{"compound": "CdSiSb2", "space_group": "P4/mmm", "method": "SevenNet-0 (machine-learned potential)", "remark": "without LO-TO splitting", "highest optical phonon frequency at Γ [cm^-1]": 158}
{"compound": "CrNbN2", "space_group": "P3m1, no. 156", "method": "PET-OMat-S (machine-learned potential)", "V/N [A^3/atom]": 12.0}
{"compound": "In3P2As", "space_group": "I-4m2, no. 119", "method": "PET-OMat-S (machine-learned potential)", "ΔH_f [eV atom⁻¹]": -0.23}
{"compound": "Fe3LaBa2O9", "space_group": "P-3m1, no. 164", "system": "at 5 GPa", "method": "LDA", "V/N [A^3/atom]": 11.0}
{"compound": "Mn5S4Se", "space_group": "R3m", "method": "GGA-PBEsol", "volumetric mass density [g/cm3]": 3.745, "average nearest-neighbor distance ⟨d_NN⟩ [Å]": 2.387, "a [Å]": 3.920, "lattice constant c [Å]": 48.17, "average distance from the Mn site to its 4 nearest neighbors [Å]": 2.405}
{"compound": "Mg2Cd3Hg3S8", "space_group": "P222", "system": "on the lattice of Mg2Cd3Hg3Se8", "method": "HSE06@PBE", "calculated energy band gap [eV]": 1.50}
{"compound": "ordered Sc0.75Al0.25N", "space_group": "P4/mmm, no. 123", "method": "BLYP", "calculated min. direct gap [eV]": 0.291}
{"compound": "Fe4MnV", "space_group": "P-6m2, no. 187", "system": "+3% biaxial strain in the (0001) plane", "method": "GGA-PBEsol", "remark": "doubtful", "a [Å]": 4.735, "lattice constant c [Å]": 7.339, "volumetric mass density [g/cm3]": 7.672, "average nearest-neighbor distance ⟨d_NN⟩ [Å]": 2.407, "shortest bond length from V to its first coordination sphere [Å]": 2.637, "maximum distance from V to its first-shell neighbors [Å]": 2.875}
{"compound": "Ga2InSc3N6", "space_group": "Cm, no. 8", "method": "r2SCAN+rVV10", "average electron effective mass [m_0]": 0.49}
{"compound": "VCr4CuS8", "space_group": "F-43m, no. 216", "system": "+3% biaxial strain in the (001) plane", "method": "GGA-PBE", "remark": "not the ground state", "largest local magnetic moment (spin contribution) [μB]": 2.868, "strain energy per atom [meV/atom]": 11.99, "average in-plane normal stress (+ tensile, − compressive) [GPa]": 3.620}
{"compound": "ordered Si0.5Ge0.25Sn0.25", "space_group": "P-4m2, no. 115", "system": "+2% biaxial strain in the (001) plane", "method": "MS2", "V/N [A^3/atom]": 24.7}
{"compound": "GeF2", "space_group": "P212121", "method": "rev-vdW-DF2", "average electron effective mass [m_0]": 1.21}
{"compound": "CuS", "space_group": "P42/mmc, no. 131", "method": "GGA-PBEsol", "ΔH_f [eV atom⁻¹]": -0.08, "lab value": "CuS (covellite, P63/mmc): formation enthalpy = -53.1 kJ/mol (298.15 K)"}
{"compound": "SnHfO4", "space_group": "R-3m, no. 166", "method": "GGA-PBEsol", "ΔH_f [eV atom⁻¹]": -2.58}
{"compound": "Ag6InSn", "space_group": "P4/mmm", "method": "LDA", "remark": "doubtful: it includes the strain energy of another functional's geometry", "ΔH_f [eV atom⁻¹]": 0.02}
{"compound": "WSSe", "space_group": "P3m1, no. 156", "system": "+2.4% biaxial strain in the (0001) plane, other dimensions held", "method": "HSE06@PBE", "calculated energy band gap [eV]": 0.85, "lab value": "WSSe (P3m1): optical gap = 1.9 eV (film, 1 layer, 0 K, photoluminescence)"}
{"compound": "AlGaNa6F12", "space_group": "R-3m, no. 166", "method": "GGA-PBE", "remark": "doubtful: it includes the strain energy of another functional's geometry", "ΔH_f [eV atom⁻¹]": -2.86}
{"compound": "FeNiO2", "space_group": "C2/m", "system": "+2% biaxial strain in the (100) plane, other dimensions held", "method": "revPBE", "largest local magnetic moment (spin contribution) [μB]": 3.563, "strain energy per atom [meV/atom]": 8.140, "average in-plane normal stress (+ tensile, − compressive) [GPa]": 5.938}
{"compound": "SnGeSeTe", "space_group": "R3m, no. 160", "system": "+3% uniaxial strain along [0001]", "method": "MACE-MPA-0 (machine-learned potential)", "V/N [A^3/atom]": 29.0}
{"compound": "Ga3NPAs", "space_group": "P3m1, no. 156", "method": "GGA-PBE", "ΔH_f [eV atom⁻¹]": -0.16}
{"compound": "TiRuCN", "space_group": "P63mc, no. 186", "system": "at 2 GPa", "method": "GGA-PBEsol", "DOS within ~0.2 eV of E_F [states/eV per atom]": 0.448}
{"compound": "PbGeBiAs", "space_group": "R3m", "method": "LDA", "ΔH_f [eV atom⁻¹]": 0.07}
{"compound": "VAgO3", "space_group": "Fd-3m, no. 227", "method": "r2SCAN+D3(BJ)", "V/N [A^3/atom]": 11.9, "lab value": "VAgO3 (C2/c): volume = 14.08 Å³/atom (diffraction)"}
{"compound": "rhombohedral Sb", "space_group": "R-3m, no. 166", "method": "LDA", "remark": "doubtful", "DOS within ~0.4 eV of E_F [states/eV per atom]": 0.152}
{"compound": "GaAlSb2", "space_group": "P-4m2", "method": "PET-OMat-S (machine-learned potential)", "V/N [A^3/atom]": 30.1}
{"compound": "fluorite-type CoSi2", "system": "+1.5% biaxial strain in the (001) plane", "method": "LDA (VWN)", "DOS within ~0.2 eV of E_F [states/eV per atom]": 0.357, "mean carrier speed at the Fermi energy [10⁵ m/s]": 7.224}
{"compound": "HgKSb", "space_group": "P63/mmc, no. 194", "method": "PET-OMAD-S (machine-learned potential)", "V/N [A^3/atom]": 33.7}
{"compound": "IrCoPt2O6", "space_group": "Cmmm", "method": "r²SCAN", "total magnetic moment per atom [μB/atom]": 0.34}
{"compound": "cubic ZrPbO3", "method": "HSE", "calculated energy band gap [eV]": 3.49}
{"compound": "PdAgCo2", "space_group": "P2/m, no. 10", "system": "+1% uniaxial strain along [001]", "method": "revPBE", "calculated energy band gap [eV]": 0.00}
{"compound": "Au", "space_group": "Im-3m, no. 229", "method": "r²SCAN", "V/N [A^3/atom]": 17.7, "lab value": "Au (Fm-3m): volume = 16.88 Å³/atom (293 K, diffraction)"}
{"compound": "Ti2N2O", "space_group": "Cmc21", "system": "+1.5% biaxial strain in the (010) plane, other dimensions held", "method": "GGA-PBEsol", "remark": "doubtful", "m_h* (harmonic average over directions) [m_0]": 1.736}